DFT results

In2GaSb3 (space group P3m1), (11-20) surface, 6.8 Å film | DFT (PBEsol) | average nearest-neighbor distance: 2.735 Å | slab thickness between the outermost nuclei: 5.198 Å | closest atom–atom distance: 2.628 Å
ordered WSe0.5Te1.5 (space group P3m1, no. 156), antimony substitutional on tellurium (site 2 of 3), site fraction 1/12 | DFT-LDA (remark: doubtful: it includes the strain energy of another functional's geometry) | ΔE_sub: 1.0 eV
Cd2YSi2 (space group P-3m1, no. 164) | DFT (PBEsol) | near-Fermi-level density of states (DOS, window half-width ≈ 0.4 eV): 0.361 states/eV per atom
chalcopyrite copper aluminum diselenide (space group I-42d, no. 122), neutral copper-on-aluminum antisite defect, 32-atom supercell | WC | total spin magnetic moment of the cell: 0.025 Bohr magnetons | largest local magnetic moment (spin contribution): 0.002 Bohr magnetons
(11-20) CuPt-ordered InSb0.5As0.5 surface (space group R3m, no. 160), slab thickness = 8.9 Å | HSE06 hybrid DFT | VBM depth below vacuum: 5.1 eV
CuO (cupric oxide) (space group P42/mmc, no. 131), (101) face, slab thickness = 7.6 Å | DFT (PBE) | vacuum work function: 5.6 eV; vs measured: CuO (C2/c): work function 5.34 eV (photoemission)
Mg2GeSiN4 (space group Pc, no. 7), neutral silicon-on-germanium antisite defect, 32-site supercell, all Δμ = 0 relative to the elemental phases | DFT-LDA | energy of formation: -2.5 eV
AlSc2N3 (space group Immm, no. 71), neutral scandium monovacancy, 30-site supercell, all Δμ = 0 relative to the elemental phases | DFT (PBE) | energy of formation: 8.6 eV
CdIn2O4 (cadmium indate) (space group I41/amd, no. 141), aluminum substitutional on cadmium, site fraction 1/4 | MACE-MPA-0 (machine-learned potential) | ΔE_sub: -2.8 eV
ScGa2AlO6 (space group R3), neutral Al vacancy, 40-atom cell, from the pure elements | MACE-MPA-0 (machine-learned potential) | energy of formation: 11.0 eV
ilmenite-type nickel(II) titanate | r2SCAN meta-GGA (remark: not the ground state) | mean atomic volume: 10 Å3/atom; vs measured: volume 10.11 Å³/atom (diffraction)
VRu3Zr3Si2 (space group P-62m, no. 189) | r2SCAN meta-GGA | calculated bandgap: 0.0 eV
Lu2AlScLa4O12 (space group Cm, no. 8) | DFT (PBEsol) | conduction-band effective mass: 2.40 m₀
TaWS2Se2 (space group P-6m2), neutral W vacancy, 24-atom cell, from the pure elements | DFT-LDA (remark: doubtful: it includes the strain energy of another functional's geometry) | energy of formation: 6.2 eV
InAl2Y3N6 (space group P31m, no. 157), neutral native nitrogen interstitial, 36-atom supercell | mBJ | total spin magnetic moment of the cell: 1 Bohr magnetons | largest local magnetic moment (spin contribution): 0.419 Bohr magnetons
Pt4MoV (space group C2/m, no. 12) | DFT-LDA | near-Fermi-level density of states (DOS, window half-width ≈ 0.2 eV): 0.653 states/eV per atom
CdO (space group F-43m), (110) surface, 9.1 Å film | RPBE+D3 | calculated bandgap: 0.6 eV; vs measured: bulk CdO (Fm-3m): optical gap 2.5 eV (direct)
α-lithium oxide | DFT (PBEsol) | highest zone-center phonon frequency of the computed cell: 728.4 cm^-1
In2GaSc3N6 (space group Pm, no. 6) | DFT (PBEsol) | calculated bandgap: 1.5 eV
(100) NbTiSi2 surface (space group Immm, no. 71), slab thickness = 7.1 Å | PW91 (remark: doubtful: it includes the strain energy of another functional's geometry) | E_surf: 1.9 J m-2
SbAs4 (space group C2/m, no. 12) | DFT (PBE) | lattice constant a: 7.665 Å | cell parameter along the b axis: 3.933 Å | length of lattice vector c: 16.24 Å
TiZrHf2O8 (space group P1, no. 1) | MACE-MPA-0 (machine-learned potential) | energy of mixing ΔE_mix (reference states: HfTiO4 and HfZrO4, both in space group P21): -9.673 meV atom⁻¹
Sn3Ag5PdCo3 (space group P3m1, no. 156) | DFT (PBE) | total magnetic moment per atom: 0.3 μB per atom
PdAg3, (100) film, about 10 Å thick | DFT (PBE) | near-Fermi-level density of states (DOS, window half-width ≈ 0.2 eV): 0.289 states/eV per atom